PET-OMat-S (machine-learned potential) run on CoPt₂NiAl₄ in I4mm, -1% equibiaxial strain in (001) finished: volume = 13.4 Å³/atom
WC run on WSi2 in Fm-3m finished: volume = 16.8 Å³/atom; vs measured: WSi2 (I4/mmm): volume 13.48 Å³/atom (diffraction)
PET-OMat-S (machine-learned potential) run on Ge₃Si in C2/m finished: volume = 22.9 Å³/atom
PBE run on Li2TaNbO6 in R3, R3 order with 100% unlike pairs finished: volume = 10.8 Å³/atom
AM05 run on Sn₄CuAu₃ in P3̄m1, -1% equibiaxial strain in (0001) finished: volume = 21.4 Å³/atom
r2SCAN+rVV10 run on PbGe3 in P-4m2 finished: volume = 26.8 Å³/atom
rigid-ion Morse (force field) run on FeAlO₃ in R32 finished: volume = 8.9 Å³/atom; vs measured: FeAlO3 (Pna21): volume 9.82 Å³/atom (30 K, diffraction)
PBE run on HfGeO4 in Pc finished: volume = 10.7 Å³/atom; vs measured: HfGeO4 (I41/a): volume 10.34 Å³/atom (diffraction)
r2SCAN+D3(BJ)-ATM run on InGaS2 in P-6m2, at 1.5 GPa finished: volume = 23.1 Å³/atom
PET-OMat-S+D3(BJ) (machine-learned potential) run on GaAlO3 in Cm, -2.25% biaxial strain in the (100) plane finished: volume = 9.9 Å³/atom
MACE-MPA-0+D3(BJ) (machine-learned potential) run on WSeTe in P6̄m2, -1.5% equibiaxial strain in (0001) finished: volume = 21.9 Å³/atom
vdW-DF2 run on CsTlF₃ in Fm3̄m finished: volume = 23.7 Å³/atom
RPBE run on BaSr₂O₃ in P3̄m1, [0001] axis strained uniaxially by -1% finished: volume = 19.5 Å³/atom
PBE+D3(BJ) run on Bi3Se4 in R-3m, +1.6% uniaxial strain along [11-20] finished: volume = 28.2 Å³/atom; vs measured: unstrained Bi3Se4 (R-3m): volume 29.67 Å³/atom (diffraction)
PBEsol run on Al8As7Sb in Pm, +2.4% uniaxial strain along [010] finished: volume = 23.9 Å³/atom
PBE run on Sn2GeC in P3m1 finished: volume = 23.1 Å³/atom
PET-OMat-S (machine-learned potential) run on CoAl₂O₄ spinel finished: volume = 9.8 Å³/atom
PET-OMat-S (machine-learned potential) run on Co₂ZrSnH₆ in Amm2, +1.6% equibiaxial strain in (001) finished: volume = 8.9 Å³/atom
PBEsol run on Zn₂SSe in Cm, +0.5% equibiaxial strain in (100) finished: volume = 20.9 Å³/atom
PBE run on Y₂CdP₂Br₂ in R3m finished: volume = 29.9 Å³/atom
PBE run on orthorhombic FeSe₂ (remark: doubtful) finished: volume = 16.7 Å³/atom; vs measured: volume 16.58 Å³/atom (diffraction)
PET-OMat-S (machine-learned potential) run on In₃GaO₆ in R3 finished: volume = 12.4 Å³/atom
r2SCAN run on BeCdSi₂P₄ in I4̄ finished: volume = 18.9 Å³/atom
SevenNet-l3i5 (machine-learned potential) run on Au₂Sn₅ in I4/mmm, 8 GPa finished: volume = 22.2 Å³/atom